DFT results

monoclinic CdZn₃S₄ (space group Pm), -2.4% (100) biaxial strain, out-of-plane dimension fixed
functional: r²SCAN
computed E_g (direct): 2.442 eV
expt.: Cd0.25Zn0.75S (alloy, P63mc): band gap = 3.2 eV (film, optical absorption)

cubic Mg₂AuSn (space group F4̄3m)
functional: PBEsol
mean atomic volume: 20.4 Å^3/atom

monoclinic Ti₃NiSi₄ (space group Pm), uniaxial strain ε = +1.5% along [001]
functional: MACE-MPA-0 (machine-learned potential)
strain energy per atom: 0.843 meV per atom
tension-positive uniaxial stress: 1.309 GPa

tetragonal Sr₂ZrHfO₆ (space group I4/m)
functional: MACE-MPA-0+D3(BJ) (machine-learned potential)
mean atomic volume: 13.9 Å^3/atom

rhombohedral Be₂Ir₄GaAl (space group R3̄m)
functional: PET-OMat-S (machine-learned potential)
second-order elastic constant C44: 121.7 GPa
isotropic Poisson ratio (VRH): 0.296
polycrystalline longitudinal sound velocity: 5.135 km s⁻¹
isotropic aggregate V_S: 2.763 km s⁻¹
θ_D from elastic constants: 394.8 K

PbTiBr₆, free-standing 2D crystal, ε_xx = +3.2%, other strain components zero, x ∥ shortest lattice vector
functional: PBE
computed E_g (direct): 1.534 eV

tetragonal SiGe₂C (space group P4̄m2), uniaxial strain ε = +1% along [100]
functional: PBE
lowest zone-center optical phonon frequency (negative if imaginary): 126.0 cm-1

trigonal TaMo₂ReS₈ (space group P3m1)
functional: LDA
remark: doubtful: it includes the strain energy of another functional's geometry
ΔE_f: -1.05 eV atom⁻¹

hexagonal In₃GaN₄ (space group P6₃mc), +2% (101̄0) biaxial strain, out-of-plane dimension fixed
functional: LDA
remark: doubtful: the gap is so narrow that the bands may be crossed or inverted
computed E_g (direct): 0.030 eV

monoclinic Sn₃Si₅Ge₈ (space group Cm), 50% unlike-species pairs, Cm ordering
functional: revTPSS
remark: doubtful: it includes the strain energy of another functional's geometry
ΔE_f: 0.06 eV atom⁻¹

trigonal niobium disulphide (NbS₂) (space group P3̄m1)
functional: PBE+D3(BJ)
mean atomic volume: 18.2 Å^3/atom

Cu4InGa3O8 (space group P-3m1), -1% biaxial strain in the (10-10) plane
functional: SevenNet-l3i5 (machine-learned potential)
strain energy per atom: 2.456 meV per atom
⟨σ_∥⟩ (tension positive): -3.301 GPa

monoclinic TiGe₂O₆ (space group C2), +2.25% equibiaxial strain in (001)
functional: PBE
mean atomic volume: 16.8 Å^3/atom

rhombohedral barium titanium oxide (space group R3m), +1.6% (101̄0) biaxial strain, out-of-plane dimension fixed
functional: WC
strain energy per atom: 6.180 meV per atom
⟨σ_∥⟩ (tension positive): 4.488 GPa

trigonal AgCuSn₂ (space group P3m1)
functional: r²SCAN
remark: doubtful: it includes the strain energy of another functional's geometry
ΔE_f: 0.28 eV atom⁻¹

tetragonal InAlP₂ (space group P4̄m2), +2% equibiaxial strain in (001)
functional: rVV10
mean atomic volume: 24.2 Å^3/atom

orthorhombic Fe₁₄CoNi (space group Cmmm)
functional: PBE
remark: doubtful: it includes the strain energy of another functional's geometry
ΔE_f: 0.00 eV atom⁻¹

wurtzite magnesia (space group P6₃mc)
functional: PBE
remark: without LO-TO splitting
maximum zone-center phonon frequency (no LO-TO splitting): 513 cm-1
expt.: MgO (rocksalt, Fm-3m): highest zone-centre phonon = 401 cm⁻¹ (powder, IR absorption)

wurtzite indium(III) nitride, +0.75% equibiaxial strain in (0001)
functional: LAK
strain energy per atom: 1.220 meV per atom
⟨σ_∥⟩ (tension positive): 1.740 GPa

hexagonal WMoBi₂Cl₂ (space group P6̄m2)
functional: HSEsol
largest single-site spin moment (m_max): 1.584 μ_B

orthorhombic tantalum(V) oxide (Ta₂O₅) (space group Pbam), +3.6% shear deformation between [100] and [010]
functional: PBEsol
strain energy per atom: 2.116 meV per atom
τ: 1.071 GPa

NbPtSe4 (space group P2/m)
functional: rVV10
ΔE_f: -0.44 eV atom⁻¹

trigonal In₂AlBN₄ (space group P3m1), at 8 gigapascals
functional: GW (G0W0 from PBEsol)
computed bandgap: 1.63 eV

rhombohedral Fe₂S₃O₁₂ (space group R3̄), +2% equibiaxial strain in (0001)
functional: MACE-MPA-0 (machine-learned potential)
strain energy per atom: 2.341 meV per atom
⟨σ_∥⟩ (tension positive): 1.334 GPa

cubic TmFe₂In (space group Fm3̄m)
functional: PBE+U
magnetic moment: 1.52 μB/atom

tetragonal barium aluminum tantalate (Ba₂AlTaO₆) (space group P4/mmm)
functional: MACE-MPA-0 (machine-learned potential)
mean atomic volume: 13.4 Å^3/atom

trigonal ZrSnSe₄ (space group P3̄m1), -2% equibiaxial strain in (0001)
functional: PBE+D3(BJ)
strain energy per atom: 8.954 meV per atom
⟨σ_∥⟩ (tension positive): -2.729 GPa

tetragonal B₁₂PbSi (space group P4/mmm)
functional: PBE
lattice parameter a: 4.178 angstrom
unit cell dimension c: 8.352 angstrom
volumetric mass density: 4.158 g/cm3
average nearest-neighbor distance: 1.882 angstrom

TiMoN2 (space group P-6m2)
functional: PET-MAD-S 1.6 (machine-learned potential)
ΔE_f: -1.14 eV atom⁻¹

hexagonal NiNbS₄ (space group P6̄m2)
functional: LDA
remark: doubtful: it includes the strain energy of another functional's geometry
ΔE_f: -0.77 eV atom⁻¹

alpha-gallia (space group R3̄c), +3% shear deformation between [0001] and [11̄00]
functional: PBE+D3(BJ)
computed E_g (direct): 2.917 eV
expt.: unstrained Ga2O3 (α (corundum), R-3c): smallest direct gap = 5.3 eV

orthorhombic Zr₂GaBi (space group Amm2)
functional: LDA
electronic density of states near the Fermi level (within about 0.2 eV): 0.360 states/eV per atom
avg. Fermi velocity v_F: 3.794 10⁵ m/s